LiNbO3-type magnesium metasilicate was studied in WC, where its mean electron effective mass equals 0.43 electron masses.
Within PBE, FeBiI [Pmn2₁, No. 31] is found to have a net magnetic moment of 0.56 μB per atom.
anatase TiO2 [I41/amd] (-2.4% uniaxial strain along [001]) was studied in PBEsol, where its computed smallest direct gap equals 2.405 eV. As measured, unstrained TiO2 (anatase, I41/amd) has a smallest direct gap of 3.98 eV (experiment quoted from earlier work).
wurtzite CuCl [P63mc] (+0.5% biaxial strain in the (0001) plane) was studied in GFN1-xTB (tight binding) (remark: without LO-TO splitting), where its highest zone-center phonon frequency equals 254 cm⁻¹. As measured, unstrained CuCl (F-43m) has a highest zone-centre phonon of 173 cm⁻¹ (single crystal, 80 K, Raman).
Na₃BiSe₃ [P2₁3, No. 198] was studied in HSE06@PBE, where its computed band gap equals 2.53 eV.
Within PBE, cubic potassium hexabromostannate [Fm3̄m, No. 225] is found to have a mean electron effective mass of 0.35 electron masses.
Within PBE, La2NiTiS6 [Fm-3m] is found to have a density of states within about 0.2 eV of the Fermi level of 0.328 states/eV per atom.
Ag₂AuSn [Pmmn, No. 59] was studied in PET-OMat-S (machine-learned potential), where its shear modulus (Hill average) equals 14.79 GPa and its Young's modulus (Hill average) equals 41.70 GPa.